DFT results

TlGaF6 in R-3 / vdW-DF-cx / formation energy -2.21 eV per atom
orthorhombic Zr$_4$TiTaN$_6$ in No. 38 / DFT-PBEsol / formation energy -1.78 eV per atom
rhombohedral In$_8$As$_3$Sb$_5$ in No. 160 / OFR2 (remark: doubtful: it includes the strain energy of another functional's geometry) / formation energy -0.21 eV per atom
cubic Co$_3$CuN in No. 221 / vdW-DF-C09 / formation energy -0.11 eV per atom
Ca2CrN3 in P-1 / DFT-r2SCAN / formation energy -1.16 eV per atom
monoclinic Hg$_4$SSe$_2$Te in No. 5 / DFT-r2SCAN (remark: doubtful) / formation energy -0.21 eV per atom
cubic CrMn$_2$Pt in No. 225 / DFT-HSE06 (remark: doubtful: it includes the strain energy of another functional's geometry) / formation energy -0.18 eV per atom
tetragonal Cr$_3$Mn$_4$ in No. 139 / optPBE-vdW (remark: doubtful: it includes the strain energy of another functional's geometry) / formation energy 0.05 eV per atom
rhombohedral Ba$_2$PdSe in No. 166 / DFT-PBEsol / formation energy -1.13 eV per atom
hexagonal VIr$_7$ in No. 187 / optB86b-vdW (remark: doubtful: it includes the strain energy of another functional's geometry) / formation energy -0.21 eV per atom
orthorhombic Lu$_2$NiO$_4$ in No. 69 / DFT-r2SCAN / formation energy -2.80 eV per atom
orthorhombic barium titanate in No. 38 / r2SCAN+D3(BJ)-ATM / formation energy -3.46 eV per atom; vs measured: BaTiO3 (P4mm): formation enthalpy = -1660 kJ/mol, or -3.441 eV/atom (298 K, Barin's thermochemical tables)
rhombohedral ScCuAl$_4$Ge$_2$ in No. 166 / DFT-PBEsol / formation energy -0.32 eV per atom
rhombohedral Sc$_4$SeTe$_2$ in No. 166 / DFT-PBEsol / formation energy -1.08 eV per atom
Ti4CrS4 in I4/m / DFT-PBEsol / formation energy -1.33 eV per atom
hexagonal Ti$_4$C$_2$AsSe in No. 187 / GAM / formation energy -0.45 eV per atom